Calculations on Na3HF2 (space group C2/m) (-0.8% uniaxial strain along [100]) with PET-OMAD-S (machine-learned potential) yield an energy relative to the unstrained structure of 0.180 meV per atom and a uniaxial stress σ (positive in tension) of -0.565 GPa.

Calculations on Ba5As3H (space group P63/mcm) with HSE06@PBE yield a theoretical minimum direct band gap of 1.131 eV.

With DFT-PBE, we obtain for cubic BaZrO3 a unit cell dimension a of 4.236 angstrom, a calculated density of 6.042 g cm⁻³ and a ⟨dNN⟩ of 2.293 angstrom. Experiment gives it a = 4.192 Å (cubic perovskite, powder, 300 K, X-ray diffraction) and a density of 6.24 g/cm³ (cubic perovskite).

Calculations on Ag6InSn (space group P4/mmm) (-1.5% biaxial strain in the (001) plane) with DFT-PBE yield a unit cell dimension a of 4.226 angstrom, a c of 8.559 angstrom, a calculated density of 9.568 g cm⁻³, a ⟨dNN⟩ of 2.988 angstrom, a shortest In nearest-neighbour distance of 2.988 angstrom and a maximum distance from In to its first-shell neighbors of 2.997 angstrom.

Calculations on ordered Ta0.125Nb0.875N (space group Fmm2) with revPBE (remark: doubtful: it includes the strain energy of another functional's geometry) yield a ΔEf of -1.20 eV per atom.

Calculations on ordered PtTeSe0.5S0.5 (space group P3m1) with r2SCAN+rVV10 (remark: doubtful: it includes the strain energy of another functional's geometry) yield a ΔEf of -0.41 eV per atom.

Calculations on Tl3AsSe3 (space group R3m) (-1% biaxial strain in the (10-10) plane) with DFT-PBE yield an electron effective mass of 0.40 m₀.

Calculations on ordered W0.5Mo0.5S0.5Se1.5 (space group P3m1) (+2% biaxial strain in the (0001) plane) with PBE+D3(BJ) yield a unit cell dimension a of 3.310 angstrom, a c of 12.51 angstrom, a calculated density of 7.678 g cm⁻³, a ⟨dNN⟩ of 2.503 angstrom, a shortest Se nearest-neighbour distance of 2.533 angstrom and a maximum distance from Se to its first-shell neighbors of 2.550 angstrom.

With DFT-PBE, we obtain for CaMg4Sc (space group P-6m2) a calculated density of 1.963 g cm⁻³, a ⟨dNN⟩ of 3.128 angstrom, a unit cell dimension a of 6.050 angstrom, a c of 9.725 angstrom and an average Sc-site bond length (16 nearest neighbors) of 3.555 angstrom.

Calculations on a sheet of LuTe3 (on the lattice of YTe3) with DFT-PBE yield a theoretical band gap Eg of 0.00 eV.

With RPBE, we obtain for Cd3P2 (space group Ia-3) a theoretical band gap Eg of 0.20 eV. Measurements on Cd3P2 (P42/nmc) find a band gap of 0.53 eV (300 K).

With DFT-HSE06, we obtain for Sn2PbSeTe2 (space group P3m1) a theoretical band gap Eg of 0.47 eV.

With MACE-MPA-0 (machine-learned potential), we obtain for alpha-Ta a polycrystalline shear modulus in the Voigt-Reuss-Hill approximation of 34.27 GPa, an isotropic Young's modulus in the Voigt–Reuss–Hill (VRH) scheme of 97.33 GPa, an elastic stiffness coefficient c11 of 240.6 GPa, an elastic stiffness coefficient c12 of 183.9 GPa, an elastic stiffness coefficient c44 of 38.95 GPa and a ν (Hill average) of 0.420. Experimentally, it has a shear modulus of 69.2 GPa (bcc, polycrystal, 298 K), a Young's modulus of 186 GPa (bulk), a C11 of 261 GPa (bcc), a C12 of 157 GPa (cubic, single crystal, 298 K, adiabatic), a C44 of 82.5 GPa (bcc, 298 K) and a Poisson's ratio of 0.334.

Calculations on W3Ag (space group Cmmm) (at 4.5 GPa) with DFT-r2SCAN yield a cell volume per atom of 15.9 Å³ per atom.

Calculations on matlockite-type BaFBr (space group P4/nmm) (+2.4% uniaxial strain along [110], other dimensions held) with DFT-PBE yield a theoretical minimum direct band gap of 4.860 eV. Experiment gives unstrained BaFBr (P4/nmm) a band gap of 8.3 eV (excitation spectrum threshold).

Calculations on Cr3Si-type V3Ge (+3% uniaxial strain along [111], other dimensions held) with DFT-PBEsol yield a theoretical band gap Eg of 0.00 eV. Experiment gives unstrained V3Ge (A15, Pm-3n) a band gap of 0 eV (a metal, no gap).